Computed values

1. KH2F2(BF4) in C2: PBE formation energy -2.42 eV per atom
2. BaZr(BO3)2 in R-3: r2SCAN+rVV10 density 4.44 g/cm³, energy above competing phases -9 meV/atom, cohesive energy 7.01 eV/atom
3. SOF2 in P21: r2SCAN+rVV10 density 2.40 g/cm³, energy above competing phases -33 meV/atom, cohesive energy 3.57 eV/atom
4. NaRb<sub>5</sub>Se<sub>3</sub> in Imm2, no. 44: r2SCAN+rVV10 density 3.20 g/cm³, energy above competing phases 57 meV/atom, cohesive energy 2.71 eV/atom
5. CaSrCs<sub>2</sub>Br<sub>6</sub> in C2/m, no. 12: HSE06 calculated band gap 5.71 eV
6. VPtO<sub>4</sub> in I4<sub>1</sub>md, no. 109: HSE06 calculated band gap 2.22 eV
7. LiLaPtSn in F-43m: PBE density 9.00 g/cm³, energy above competing phases 29 meV/atom, cohesive energy 4.47 eV/atom
8. MnLuC in P4<sub>2</sub>/mmc, no. 131: PBE density 8.91 g/cm³, energy above competing phases 125 meV/atom, cohesive energy 5.52 eV/atom, states at Fermi level 0.52 per eV per atom
9. RbBaGdH6 in P-6: r²SCAN formation energy -0.55 eV per atom
10. CoCaO<sub>2</sub> in Fd-3m, no. 227: r2SCAN+U largest atomic moment 2.65 μB, magnetisation 0.76 T, lead of parallel spins over the best other order 1 meV per magnetic atom
11. NiCaGe in Pnma, no. 62: r²SCAN volume 19.8 Å³ per atom
12. Co<sub>2</sub>LiP<sub>3</sub>O<sub>10</sub> in P2<sub>1</sub>/m, no. 11: r2SCAN+U magnetic moment 0.00 μB per atom
13. Zn<sub>2</sub>Tl<sub>3</sub>F<sub>7</sub> in Cmmm, no. 65: r²SCAN formation energy -2.27 eV per atom
14. V<sub>5</sub>O<sub>4</sub>F<sub>2</sub> in P-3m1, no. 164: r2SCAN+rVV10 volume 10.2 Å³ per atom
15. Ru<sub>2</sub>SeS<sub>3</sub> in P2<sub>1</sub>, no. 4: r²SCAN magnetic moment 0.00 μB per atom
16. SrAl2 in I41/amd, compare: structure: BEEF-vdW formation energy in BEEF-vdW -0.198 eV per atom, spread of the formation energy over BEEF-vdW's ensemble 0.191 eV per atom, spread of the energy above the lower structure in its try's report 50 meV per atom, share of the ensemble in which it lies below the lower structure in its try's report 12 %
17. antifluorite dipotassium monoxide in Fm-3m, no. 225: r2SCAN+U volume 21.5 Å³ per atom; vs expt.: volume 22.22 Å³/atom (diffraction)
18. CoSr<sub>2</sub>N<sub>2</sub> in I4/mmm, no. 139: PBE volume 18.4 Å³ per atom
19. Rh<sub>7</sub>Fe<sub>9</sub> in Pm-3m, no. 221: r²SCAN magnetic moment 2.25 μB per atom
20. HgHf<sub>2</sub>Se in P-6m2, no. 187: r²SCAN volume 20.7 Å³ per atom
21. Tl3BaCl5 in P4/nmm: r2SCAN+rVV10 density 5.81 g/cm³, energy above competing phases 21 meV/atom, cohesive energy 3.56 eV/atom
22. AuCuRb<sub>4</sub>Cl<sub>8</sub> in Cmmm, no. 65: r2SCAN+D3 volume 28.7 Å³ per atom
23. FePO4 in Cc: r2SCAN+U calculated band gap 3.04 eV
24. Ga<sub>3</sub>K<sub>2</sub>Te<sub>4</sub> in C2/m, no. 12: r2SCAN+rVV10 volume 33.6 Å³ per atom